Formula & Space group & Case & Theory & Result & expt. \\
\hline
ZnMg2O3 & C2/m & +0.75% isotropic strain within the (001) plane & DFT (PBE) & length of lattice vector a 13.27 Å; lattice parameter b 3.053 Å; length of lattice vector c 6.026 Å; theoretical density 4.530 g/cm³; average nearest-neighbor distance 2.134 Å; min. O–1NN distance 2.117 Å & - \\
Si3GeO8 & Pmmm & - & DFT (r2SCAN) & length of lattice vector a 2.724 Å; lattice parameter b 5.989 Å; length of lattice vector c 6.017 Å; theoretical density 4.819 g/cm³; average nearest-neighbor distance 1.781 Å; min. O–1NN distance 1.764 Å & - \\
ZrPbO3 & Amm2 & - & DFT (PBE) & length of lattice vector a 4.165 Å; lattice parameter b 5.926 Å; length of lattice vector c 6.080 Å; theoretical density 7.666 g/cm³; average nearest-neighbor distance 2.113 Å; min. Zr–1NN distance 2.028 Å & a = 4.134, b = 5.89, c = 5.897 Å (diffraction, on the paper's own axes); ZrPbO3 (Pbam): density 8.3 g/cm³ \\
MgZn2O3 & Imm2 & at 10 GPa & DFT (r2SCAN) & length of lattice vector a 3.174 Å; lattice parameter b 9.482 Å; length of lattice vector c 4.437 Å; theoretical density 5.050 g/cm³; average nearest-neighbor distance 1.925 Å; min. O–1NN distance 1.915 Å & - \\
NbTiSi4 & C2/m & - & DFT (r2SCAN) & length of lattice vector a 13.80 Å; lattice parameter b 3.530 Å; length of lattice vector c 7.174 Å; theoretical density 4.810 g/cm³; average nearest-neighbor distance 2.491 Å; conventional unit cell angle β 90.07 ° & - \\
In6AsSb5 & P3m1 & +3% isotropic strain within the (0001) plane & DFT (r2SCAN) & length of lattice vector a 4.726 Å; length of lattice vector c 22.07 Å; theoretical density 5.340 g/cm³; average nearest-neighbor distance 2.810 Å; min. Sb–1NN distance 2.839 Å; longest Sb–neighbour distance in the first coordination sphere 2.874 Å & - \\
Ge3Si3N8 & P-6 & +0.8% isotropic strain within the (0001) plane & DFT (PBEsol) & length of lattice vector a 7.896 Å; length of lattice vector c 2.984 Å; theoretical density 4.268 g/cm³; average nearest-neighbor distance 1.772 Å; min. Si–1NN distance 1.745 Å; longest Si–neighbour distance in the first coordination sphere 1.759 Å & - \\
HfTa2NbN4 & Cmmm & - & DFT (PBE) & length of lattice vector a 6.285 Å; lattice parameter b 8.887 Å; length of lattice vector c 3.150 Å; theoretical density 13.01 g/cm³; average nearest-neighbor distance 2.215 Å; min. Nb–1NN distance 2.235 Å & - \\
simple cubic Si & - & relaxed from Pm-3m & rev-vdW-DF2 & length of lattice vector a 2.541 Å; theoretical density 2.842 g/cm³; average nearest-neighbor distance 2.541 Å; shortest interatomic distance involving Si 2.541 Å & Si (diamond, Fd-3m): density 2.3296 g/cm³ (298 K, X-ray density) \\
Y3Ru & Pnma & - & DFT (PBEsol) & length of lattice vector a 7.229 Å; lattice parameter b 9.070 Å; length of lattice vector c 6.253 Å; theoretical density 5.959 g/cm³; average nearest-neighbor distance 2.756 Å; min. Y–1NN distance 2.695 Å & a = 7.325, b = 9.256, c = 6.337 Å (single crystal, single-crystal X-ray diffraction, on the paper's own axes) \\
Pt2Hf2SSe7 & P3m1 & +0.75% isotropic strain within the (0001) plane & PBE+D3(BJ) & length of lattice vector a 3.732 Å; length of lattice vector c 22.25 Å; theoretical density 8.240 g/cm³; average nearest-neighbor distance 2.575 Å; min. Se–1NN distance 2.515 Å; longest Se–neighbour distance in the first coordination sphere 2.686 Å & - \\
AlY2Si2 & Immm & +1.5% isotropic strain within the (001) plane & DFT (r2SCAN) & length of lattice vector a 4.136 Å; lattice parameter b 5.793 Å; length of lattice vector c 8.676 Å; theoretical density 4.169 g/cm³; average nearest-neighbor distance 2.710 Å; min. Si–1NN distance 2.424 Å & AlY2Si2 (Immm): a = 4.05, b = 5.748, c = 8.663 Å (diffraction, on the paper's own axes) \\
Al5Ti & P-3m1 & - & DFT (PBEsol) & length of lattice vector a 2.872 Å; length of lattice vector c 27.29 Å; theoretical density 3.113 g/cm³; average nearest-neighbor distance 2.801 Å & - \\
B4 MgSe & - & +4.5% isotropic strain within the (11-20) plane & DFT (PBEsol) & length of lattice vector a 4.322 Å; length of lattice vector c 7.086 Å; theoretical density 3.131 g/cm³; average nearest-neighbor distance 2.597 Å; min. Se–1NN distance 2.597 Å; longest Se–neighbour distance in the first coordination sphere 2.636 Å & unstrained MgSe (hexagonal, P63mc): a = 4.145, c = 6.723 Å; unstrained MgSe (phase not stated): density 4.268 g/cm³ \\
GaInSe2 & I222 & +2% isotropic strain within the (001) plane & DFT (PBE) & length of lattice vector a 6.751 Å; lattice parameter b 8.154 Å; length of lattice vector c 7.962 Å; theoretical density 5.191 g/cm³; average nearest-neighbor distance 2.720 Å; min. In–1NN distance 2.651 Å & - \\
WTiO5 & Pm & +2% isotropic strain within the (001) plane & DFT (r2SCAN) & length of lattice vector a 6.267 Å; lattice parameter b 3.782 Å; length of lattice vector c 7.271 Å; theoretical density 6.015 g/cm³; average nearest-neighbor distance 1.877 Å; min. Ti–1NN distance 1.895 Å & - \\